Crystal; Symmetry; Case; Method; Remark; Result; measured
alpha-CsHF2; I4/mcm; (100) surface, 9.2 Å film; r2SCAN; -; calculated E_g (direct) 7.226 eV; -
corundum-type In2O3; R-3c; (0001) surface, 4.8 Å film; LDA; -; surface formation energy 1.5 J/m2; -
SbSI; Pnma; -; PET-MAD-S 1.6+D3(BJ) (machine-learned potential); -; E_f -0.5 eV/atom; SbSI (phase not stated): formation enthalpy -25.4 kcal/mol (vapour pressure measurement)
NiCoGeSi; Pmm2; -; PBEsol; -; mean atomic volume 12 Å³/atom; -
Zintl phase TlNa; -; -; WC; -; "density of states within about 0.2 eV of the Fermi energy 0.320 states/eV per atom; average electron speed at the Fermi level 7.034 10⁵ m/s"; -
α-quartz SiO2; P3221; (0001) surface, 7.3 Å film; PW91; -; calculated E_g (direct) 3.682 eV; bulk SiO2 (P42/mnm): optical gap 8.75 eV (single crystal, 290 K, optical absorption threshold)
SnCu₃; -; (0001) slab, ≈9 Å thick, Sn → Rh substitution at the outermost Sn sites; PBE; -; "mean NN distance 2.603 angstrom; vertical distance between the top and bottom atoms 6.396 angstrom; nearest-neighbour distance from a substitution site to the rest of the slab 2.592 angstrom"; -
CaSb₂; P2₁/m; neutral Ca vacancy (VCa), Sb-rich environment, 24 atoms per supercell; PET-OMat-S (machine-learned potential); -; defect formation energy 0.5 eV; -
NbAlO₄; Pnc2; (010) surface, film 4.6 angstroms in thickness; MACE-MPA-0+D3(BJ) (machine-learned potential); -; surface formation energy 1.2 J/m2; -
CrTiC₂; R3̄m; (101̄0) surface, film 5.1 angstroms in thickness; PBE; doubtful; "mean NN distance 1.905 angstrom; separation of the film's two opposite outermost atomic planes 4.521 angstrom; minimum interatomic distance 1.778 angstrom"; -
ordered SrHf₀.₂₅Ti₀.₂₅Zr₀.₅O₃; P4/m; -; PBEsol+U; doubtful; m_e* 0.75 m_0; -
ordered SnS₁.₅Se₀.₅; Pmn2₁; atomically thin sheet, 2-layer slab; revPBE+D3; -; calculated E_g (direct) 1.079 eV; -
Sn3SiO8; Cmmm; -; PBE; -; "unit cell dimension a 6.607 angstrom; b 6.622 angstrom; cell length c 6.229 angstrom"; -
ordered Zr₀.₅Ti₀.₅N; C2/m; neutral Ti vacancy (VTi) (site 2 of 2), supercell size: 24 atoms; PBEsol; -; density of states within about 0.4 eV of the Fermi energy 0.334 states/eV per atom; -
PdIr; P4/mmm; -; PBEsol; -; "density of states within about 0.4 eV of the Fermi energy 1.298 states/eV per atom; Drude plasma energy ħω_p averaged over directions 7.694 eV; basal-plane Drude plasma energy ħω_p 7.770 eV; c-axis unscreened plasma energy 7.539 eV; orientationally averaged ρλ figure of merit 4.862 10⁻¹⁶ Ω m²; in-plane ρλ product 4.956 10⁻¹⁶ Ω m²"; -
AlAg₃Cu₂; P2/m; -; PET-MAD-S 1.6 (machine-learned potential); -; "Hill shear modulus 29.34 GPa; E_Hill 80.42 GPa; maximum zone-centre vibrational frequency of the computational cell 261.0 cm-1"; -
TaAs₂; C2/m; -; PBE; doubtful: it includes the strain energy of another functional's geometry; E_f -0.5 eV/atom; -
BiSb3Te6; -; neutral Sb-on-Te antisite (site 4 of 6) in a sheet, 20-atom cell; PBEsol; doubtful; "total magnetization of the cell 0.303 Bohr magnetons; maximum spin magnetic moment on a single atom 0.029 Bohr magnetons"; -
ordered In₀.₈Ga₀.₂As₀.₄Sb₀.₆; Cm; -; SevenNet-0+D3(BJ) (machine-learned potential); -; Debye temperature derived from elastic moduli 166.0 K; -
L10 AuCu; P4/mmm; -; PBE+D3(BJ); doubtful: it includes the strain energy of another functional's geometry; E_f 0.0 eV/atom; formation enthalpy -18 kJ/mol (at 320 K, by liquid tin solution calorimetry)
SnVTiS₆; Cm; atomically thin sheet, 1L; MACE-MPA-0 (machine-learned potential); doubtful: it includes the strain energy of another functional's geometry; E_f -0.8 eV/atom; -
Rh₃Te₂; Cmcm; -; PBEsol; -; density of states within about 0.4 eV of the Fermi energy 0.636 states/eV per atom; -
TaHf₂Si₉C₁₂; P31m; -; GFN1-xTB (tight binding); -; calculated E_gap 0.0 eV; -
CsCl-type RhMn; -; (110) surface, film 12.7 angstroms in thickness; PBE; -; "density of states within about 0.2 eV of the Fermi energy 0.946 states/eV per atom; electron spin polarization in an energy window around E_F 49.42 %; maximum spin magnetic moment on a single atom 3.763 Bohr magnetons"; -
SnGe3; R3m; (11-20) surface, 8.3 Å film, hydrogen-capped; r2SCAN+rVV10; -; calculated E_g (direct) 1.250 eV; -
LiSbS2; C2/c; -; PBE; doubtful: it includes the strain energy of another functional's geometry; E_f -0.7 eV/atom; -
ordered LiSe₀.₇₅S₀.₂₅; P3m1; -; LDA; -; mean atomic volume 17 Å³/atom; -
ordered Cs₀.₅Rb₀.₅F; P4/mmm; -; AM05; doubtful: it includes the strain energy of another functional's geometry; ΔE_mix vs. Fm3̄m RbF and Fm3̄m CsF 12.61 meV/atom; -
zinc-blende CdS; -; (110) surface, film 8.4 angstroms in thickness; PBEsol; -; ionization energy 6.1 eV; CdS (phase not stated): ionisation energy 6.7 eV (single crystal, (110) face, 1x1 surface)
NiMnP; P6̄2m; As substituting for P (AsP) (next to 6 Mn and 3 Ni), site fraction 1/9; r2SCAN+rVV10; -; "density of states within about 0.4 eV of the Fermi energy 0.563 states/eV per atom; electron spin polarization in an energy window around E_F -20.61 %; total magnetization of the cell 25.92 Bohr magnetons; maximum spin magnetic moment on a single atom 2.915 Bohr magnetons"; -
NiCo₂Ti₃Ge₃; Amm2; -; SevenNet-0 (machine-learned potential); -; bulk modulus 159 GPa; -
CuCo; P6̄m2; (112̄0) surface, film 6.1 angstroms in thickness; PW91; doubtful; electron spin polarization in an energy window around E_F -73.67 %; -